DFT results

We ran PBE+D3 on BiTaO4 (Pnna) and found that its cell length a is 5.689 Å, its unit-cell edge length b is 11.797 Å and its cell length c is 4.992 Å. In the lab, it shows a = 5.638, b = 11.773, c = 4.961 Å (diffraction, on the paper's own axes).
When V4KO10 (Cmcm, #63) is calculated with r²SCANh, the cell length a is 3.631 Å, the unit-cell edge length b is 11.458 Å and the cell length c is 18.954 Å. Experimentally, it has a = 3.678, b = 11.612, c = 18.633 Å (diffraction, on the paper's own axes).
We ran PBE0 on potassium triniobate (KNb3O8) (Cmcm, #63) and found that its average volume per atom is 15.2 Å^3/atom. Measurements on KNb3O8 (Cmcm) find a volume of 14.91 Å³/atom (diffraction).
When monoclinic arsenic telluride is calculated with revPBE (remark: it relaxed far from the starting structure), the cell length a is 21.677 Å, the unit-cell edge length b is 4.077 Å, the cell length c is 10.462 Å and the unit-cell angle β is 94.63 degrees. As measured, it has a = 14.4 Å (300 K, on the paper's own axes).
We ran r²SCAN+rVV10, corrected for spin-orbit coupling on Au2Lu (I4/mmm, #139) and found that its formation energy per atom is -0.93 eV/atom.
When silver tungstate (Ag2WO4) (Pnn2, #34) is calculated with r²SCAN0, the formation energy per atom is -1.39 eV/atom. In experiments on Ag2WO4 (phase not stated), the formation enthalpy is -221.2 kcal/mol (298 K).
We ran MACE-MPA-0 (a learned potential that was trained on PBE), at its own relaxed structure and not DFT's on gold(I) iodide (AuI) (P42/ncm, #138) and found that its average volume per atom is 39.5 Å^3/atom. Experimentally, it has a volume of 32.48 Å³/atom (diffraction).
We ran HSE06 on LaCuOS (P4/nmm) (on the r2SCAN structure) and found that its calculated bandgap energy is 2.89 eV. In the lab, LaCuOS (P4/nmm) shows a band gap of 3.1 eV (ZrCuSiAs type).
We ran G₀W₀@HSE06 on Ta2Rb3AsS11 (Cc, #9) (on the r2SCAN+rVV10 structure) and found that its calculated E_g^dir is 3.62 eV. Experimentally, it has an optical gap of 2.21 eV (powder, electronic absorption spectroscopy).
When PbPd3 (Pm-3m, #221) is calculated with PET-MAD (a learned potential that was trained on r²SCAN), at its own relaxed structure and not DFT's, the average volume per atom is 17.0 Å^3/atom. Measurements on it find a volume of 16.16 Å³/atom (diffraction).
We ran BLYP on Y3Sc2Al3O12 garnet and found that its calculated bandgap energy is 4.34 eV. Measurements on it find a band gap of 6.0 eV (garnet, 298 K).
When OsTe2 (Pa-3) is calculated with vdW-DF2, the average volume per atom is 25.2 Å^3/atom. When OsTe2 (Pa-3) is measured, the volume is 21.81 Å³/atom (diffraction).
When beryllium iodide (BeI2) (I41/acd, #142) is calculated with r²SCAN, the cell length a is 12.711 Å and the cell length c is 21.226 Å. When it is measured, a = 12.19, c = 21.325 Å (diffraction).
We ran r²SCAN+D4 on braunite Mn7SiO12 and found that its cell length a is 9.427 Å and its cell length c is 18.648 Å. When it is measured, a = 9.367, c = 18.583 Å (diffraction).
When skutterudite cobalt triarsenide is calculated with AM05, the average volume per atom is 16.9 Å^3/atom. In experiments on CoAs3 (Im-3), the volume is 17.20 Å³/atom (diffraction).
We ran PBE0 on α-cesium chloride (Pm-3m, #221) (remark: without LO-TO splitting) and found that its highest Γ-point phonon frequency is 81 cm⁻¹. When CsCl (Pm-3m) is measured, the highest zone-centre phonon is 101 cm⁻¹ (film, far-infrared transmission).